Simulation summary

Within HSE06 hybrid DFT, S substituting for O (4-fold site) in BaCO3 (space group Imm2) (1 in 18) is found to have a calculated largest spacing between adjacent energy levels near the Fermi level of 5.386 eV and a calculated E_LUMO − E_HOMO of 5.386 eV.

P_S (next to 2 Ca and 4 Ge) in orthorhombic Ca3GeS4 (space group No. 25) (substitution level 1/16) was studied in HSE06 hybrid DFT, where its calculated largest spacing between adjacent energy levels near the Fermi level equals 1.850 eV and its calculated E_LUMO − E_HOMO equals 0.000 eV.

Within HSE06 hybrid DFT, rhombohedral Sb2Se2Te (space group No. 160) is found to have a calculated largest spacing between adjacent energy levels near the Fermi level of 0.668 eV and a calculated E_LUMO − E_HOMO of 0.668 eV.

Within HSE06 hybrid DFT, Ag2TeS2Se (space group Cc) is found to have a calculated largest spacing between adjacent energy levels near the Fermi level of 2.210 eV and a calculated E_LUMO − E_HOMO of 2.210 eV.

Si_P in tetragonal GaB4P4Sb (space group No. 82) (substitution level 1/16) was studied in DFT (PBEsol), where its calculated largest spacing between adjacent energy levels near the Fermi level equals 0.825 eV and its calculated E_LUMO − E_HOMO equals 0.000 eV.

Within WC, ilmenite-type CaSnO3 is found to have a calculated largest spacing between adjacent energy levels near the Fermi level of 3.081 eV and a calculated E_LUMO − E_HOMO of 3.081 eV. In experiments on it, the band gap is 4.4 eV (powder, optical absorption).

Within HSE06 hybrid DFT, LaY3Sc4O12 (space group Pm) is found to have a calculated largest spacing between adjacent energy levels near the Fermi level of 6.141 eV and a calculated E_LUMO − E_HOMO of 6.141 eV.

Within DD-PBE0, Rb5AgO2Te (space group P4/mmm) is found to have a calculated largest spacing between adjacent energy levels near the Fermi level of 3.598 eV and a calculated E_LUMO − E_HOMO of 3.598 eV.